DFT results

When GaIn5TlO9F3 (space group P1) is calculated with DFT-HSE06, the calculated least direct gap is 2.54 eV and the calculated band gap with spin-orbit coupling is 2.39 eV. When HfY2O5 (space group P-1) is calculated with DFT-HSE06, the calculated least direct gap is 5.74 eV. In the lab, ZnSiAs2 (chalcopyrite, I-42d) shows a smallest direct gap of 2.13 eV (300 K, A transition, pseudodirect material) and a band gap of 1.7 eV (300 K, direct). We ran DFT-HSE06 on ZnSiAs2 (space group Pna21) and found that its calculated least direct gap is 1.87 eV and its calculated band gap with spin-orbit coupling is 1.61 eV. When KAs3O6 (space group P21) is calculated with HSEsol, the calculated least direct gap is 5.02 eV, the calculated band gap with spin-orbit coupling is 4.76 eV, the density is 3.14 g/cm³ and the energy above competing phases is 27 meV/atom. As measured, Ca4Al6O13 (I-43m) has a density of 2.5 g/cm³ (sodalite type, single crystal, directly measured density). We ran DFT-HSE06 on Ca4Al6O13 (space group I-43m) and found that its calculated least direct gap is 5.58 eV, its density is 2.59 g/cm³ and its energy above competing phases is 19 meV/atom. We ran DFT-HSE06 on LiHoGe2Te4 (space group Pbam) (remark: 4f levels left out) and found that its calculated least direct gap is 1.19 eV and its calculated band gap with spin-orbit coupling is 1.13 eV. We ran DFT-HSE06 on SnBe4SrO7 (space group F-43m) and found that its calculated least direct gap is 6.02 eV and its calculated band gap with spin-orbit coupling is 6.02 eV. When ZrCa6O8 (space group Fm-3m) is calculated with DFT-HSE06, the calculated least direct gap is 5.76 eV and the calculated band gap with spin-orbit coupling is 5.73 eV. Experiment gives InS (Pnnm) a band gap of 1.9 eV (single crystal, 300 K, optical measurements) and a density of 5.18 g/cm³. Experiment gives InS (orthorhombic, Pnnm) a smallest direct gap of 2.58 eV (single crystal, 10 K, optical absorption). We ran HSEsol on InS (indium monosulfide) (space group I4/mcm) and found that its calculated least direct gap is 0.46 eV, its calculated band gap with spin-orbit coupling is 0.44 eV, its density is 4.99 g/cm³ and its energy above competing phases is 131 meV/atom. When ZrMgSr3O6 (space group R-3c) is calculated with DFT-HSE06, the calculated least direct gap is 5.73 eV. We ran DFT-HSE06 on AlGaYGdO6 (space group P-1) and found that its calculated least direct gap is 6.85 eV, its density is 6.83 g/cm³ and its energy above competing phases is 31 meV/atom. When MgCaS2 (space group Pmmn) is calculated with DFT-r2SCAN, the calculated least direct gap is 3.24 eV.